FeZn13 (C2/m) by r²SCAN → lattice constant a 10.61 Å, lattice constant b 7.484 Å, lattice constant c 4.999 Å, density 7.720 g/cm³, mean distance to the nearest neighbour 2.531 Å, β of the conventional cell 100.9 ° [experiment: a = 10.862, b = 7.608, c = 5.061 Å (X-ray diffraction, on the paper's own axes), density = 7.18 g/cm³ (monoclinic)]